[DFT (r2SCAN)] CsPbI2Cl [P4/mmm]: directional harmonic mean hole mass ⟨1/mh*⟩⁻¹ = 0.171 m_0
[DFT (PBEsol)] cubic double perovskite Ba2YTaO6, (110) surface, 8.9 Å slab: surface formation energy = 1.4 J/m^2
[hybrid DFT (HSE06)] bismuth telluride (Bi2Te3) [R-3m], nanosheet, 2-layer stack: calculated direct band gap = 0.898 eV; vs experiment: bulk Bi2Te3 (R-3m): smallest direct gap 0.18 eV
[DFT (PBEsol)] AlBNSb [R3m], neutral vacancy on the B sublattice (V_B), cell size N_atoms = 28: DOS within ~0.4 eV of EF = 0.128 states/eV per atom
[HSEsol] Al3PAs2 [P3m1], under +1.2% of biaxial strain in the (0001) plane ({111} on the underlying cubic axes): calculated largest energy gap near the Fermi level = 2.015 eV, calculated gap between the highest occupied and lowest unoccupied levels = 2.015 eV
[DFT (r2SCAN)] TiZrCN [R3m], Si dopant on a C site (Si_C), 1-in-7 replacement: ΔE_sub = 3.6 eV
[DFT-LDA] Li2N2S3O3 [C2] (remark: doubtful: the gap is so narrow that the bands may be inverted): electron effective mass = 1.15 m_0
[DFT (PBE)] CoPtAl2 intermetallic [P4/mmm], (110) surface, 6.4 Å slab: electron work function = 4.9 eV
[MACE-MPA-0 (machine-learned potential)] AgSe3 [Im-3m]: heat of formation = 0.0 eV/atom
[DFT (r2SCAN)] tantalum tungsten vanadium oxide (Ta2WVO8) [P2/m]: DOS within ~0.4 eV of EF = 0.414 states/eV per atom, degree of spin polarisation around EF = 18.07 %, maximum local spin moment = 1.373 μ_B
[DFT (PBEsol)] ScBi3O4Se2 [Amm2]: directional harmonic mean hole mass ⟨1/mh*⟩⁻¹ = 0.677 m_0, maximum phonon frequency at Γ (simulation cell) = 556.7 cm^-1
[DFT (PBEsol)] FeB-type YNi: volume per atom = 19 Å³ per atom; vs experiment: volume 20.34 Å³/atom (diffraction)
[hybrid DFT (HSE06)] SrFI [P4/nmm], sheet, 2 layers: calculated direct band gap = 5.572 eV
[DFT (r2SCAN)] CrMoCN [P-6m2]: compression modulus = 361 GPa
[RPBE] spinel ZnIn2S4: calculated largest energy gap near the Fermi level = 1.247 eV, calculated gap between the highest occupied and lowest unoccupied levels = 1.247 eV; vs experiment: band gap 2.4 eV (spinel, 80 K, photoluminescence and resonant Raman)
[DFT-LDA] NiSi [Pmmn], (001) surface, 4.7 Å film (remark: doubtful: it includes the strain energy of another functional's geometry): surface formation energy = 2.0 J/m^2
[DFT (PBE)] ReNCl4 [I4], neutral Cl-on-N antisite, 24-atom cell, from the pure elements (remark: doubtful: it includes the strain energy of another functional's geometry): defect formation enthalpy ΔHf = -0.5 eV
[rev-vdW-DF2] NbMo3S4Se4 [Pm], neutral Nb-on-Mo antisite (next to 3 S and 3 Se), 24-atom cell, from the pure elements: defect formation enthalpy ΔHf = -0.5 eV
[WC] KMgH3 [Pm-3m], neutral Mg vacancy, 40-atom cell (remark: doubtful: the moment doesn't fit the electron count, so bands are partly filled on this k-mesh): total spin magnetic moment of the cell = 0.918 μ_B, maximum local spin moment = 0.040 μ_B
[DFT (PBE)] aluminum niobium oxide (AlNbO4) [Pbcn]: calculated band gap Eg = 2.7 eV
[DFT (PBEsol)] W2MoN3 [P-6m2], neutral W-on-Mo antisite, 24-atom cell: DOS within ~0.4 eV of EF = 0.470 states/eV per atom
[DFT (PBEsol)] lithium copper bromide (LiCuBr2) [Pmn2_1] (remark: doubtful): cell parameter along the b axis = 6.932 Å
[PET-MAD-S 1.6 (machine-learned potential)] Na2CdSn intermetallic [P6_3/mmc], neutral Cd antisite on the Na site (Cd_Na), 32-atom supercell, elemental reference states: defect formation enthalpy ΔHf = 0.7 eV
[DFT (PBE)] ordered ZrSn0.5Si0.5O4 [I-4m2], (100) surface, 6.8 Å slab: E_vac − E_VBM = 7.2 eV